Calculated properties

B3LYP run on orthorhombic IrSe2 (Pnma) finished: calculated band gap = 1.00 eV [measured: optical gap = 1.0 eV (298 K, approximate)]
HSE06 run on cubic Cr (Im-3m) finished: calculated band gap = 0.00 eV [measured: band gap = 0 eV (a metal, no gap)]
HISS run on BaZnOS (Cmcm), on the r2SCAN structure finished: calculated band gap = 3.87 eV [measured: optical gap = 3.9 eV (give or take 0.3, at an unstated temperature, by diffuse-reflectance spectroscopy)]
HISS run on orthorhombic Rb(H2SeO3)(HSeO3) (P2_12_12_1), on the r2SCAN structure finished: calculated band gap = 6.29 eV [measured: optical gap = 4.84 eV (single crystal, 293 K, optical absorption edge)]
HSEsol run on monoclinic RbPb2Cl5 (P2_1/c) finished: calculated band gap = 4.50 eV [measured: band gap = 4.83 eV (monoclinic)]
G0W0 from r²SCAN run on orthorhombic Ba5(BO3)3F (Pnma), on the r2SCAN structure finished: calculated band gap = 6.62 eV [measured: optical gap = 5.42 eV (orthorhombic, Sr5(BO3)3F type, single crystal, 80 K, optical absorption)]
r2SCAN run on orthorhombic Cu2CdGeS4 finished: calculated band gap = 0.75 eV [measured: band gap = 2.05 eV (orthorhombic wurtzite-like, quoted from earlier experiment)]
rev-vdW-DF2 run on monoclinic InBr3 (C2/m) finished: calculated band gap = 2.22 eV
RPBE run on BaEu2ZnO5 (Pnma) finished: calculated band gap = 0.00 eV
HSE06 run on antifluorite K2Se finished: calculated band gap = 2.98 eV
LAK run on monoclinic GaTe, on the r2SCAN+rVV10 structure finished: calculated band gap = 1.48 eV [measured: band gap = 1.79 eV (roughly, extrapolated from 10 K, by photoreflectance, on a single crystal)]
r²SCAN0 run on NaSc(SeO3)2 (Pnma), on the r2SCAN structure finished: calculated band gap = 6.39 eV [measured: optical gap = 5.5 eV (298 K, UV-vis diffuse reflectance)]